Computed values

formula & space group & system & observed & theory & volume [Å³/atom] \\
\hline
Ba3H5 & #193 & - & - & r2SCAN meta-GGA & 19.8 \\
Sc3SrAs3 & #12 & - & - & r2SCAN meta-GGA & 23.8 \\
Hf3P4 & #12 & - & - & r2SCAN+rVV10 & 18.1 \\
TiZr2InN5 & #8 & - & - & r2SCAN meta-GGA & 14.4 \\
Al2Ag3La3 & #11 & - & - & r2SCAN meta-GGA & 25.2 \\
TaCo3O6 & #146 & - & - & r2SCAN+U & 10.3 \\
Pb2ScSbO6 (lead scandium antimonate) & #146 & - & - & r2SCAN meta-GGA & 13.4 \\
BiAgCu & #1 & - & - & r2SCAN+rVV10 & 21.6 \\
GaSc3O4 & #2 & - & - & r2SCAN meta-GGA & 12.8 \\
As2TeS2 & #5 & - & - & r2SCAN+rVV10 & 26.4 \\
AuSr3PO2 & #156 & - & - & r2SCAN meta-GGA & 21.6 \\
AlMnO3 & #2 & - & - & r2SCAN+U & 9.4 \\
SrS (strontium sulfide) & #194 & - & SrS (Fm-3m): volume = 27.27 Å³/atom (diffraction) & r2SCAN meta-GGA & 27.6 \\
IrFeV2 & #49 & - & - & r2SCAN meta-GGA & 13.2 \\
RhMnLiO4 & #91 & - & - & r2SCAN+U & 10.3 \\
YInHfTe5 & P21/m & - & - & r2SCAN+rVV10 & 34.0 \\
Si3PF & #36 & - & - & r2SCAN+rVV10 & 19.2 \\
Hf3Co4Pd2In3 & I4/mmm & - & - & r2SCAN meta-GGA & 16.0 \\
WCo3N5 & #2 & - & - & r2SCAN meta-GGA & 12.8 \\
Ti2AlN3 & #156 & - & - & r2SCAN meta-GGA & 9.8 \\
Cd2Ag2Te3 & #166 & - & - & r2SCAN meta-GGA & 31.1 \\
Y3VAl12C12 & P-3m1 & - & - & r2SCAN meta-GGA & 12.1 \\
CrTeBr & #109 & - & - & r2SCAN+rVV10 & 26.4 \\
Nb10V14GaSn7H2 & Pmmm & - & - & r2SCAN meta-GGA & 16.2 \\
Cu2WBa & #166 & - & - & r2SCAN meta-GGA & 24.2 \\
W3TiSi2 & #31 & - & - & r2SCAN meta-GGA & 14.9 \\
YTi7O12 & C2/c & - & - & r2SCAN+U & 11.5 \\
Zr6Cu2O13 & #2 & treated as non-magnetic & - & r2SCAN meta-GGA & 12.6 \\
HfCuAg2 & P4/nmm & - & - & r2SCAN meta-GGA & 17.0 \\
NbAlInTe5 & #2 & - & - & r2SCAN+rVV10 & 31.9 \\
TiCrF7 & #20 & - & - & r2SCAN+U+rVV10 & 11.5 \\
CdCs2Se3 & #9 & - & - & r2SCAN+rVV10 & 38.0 \\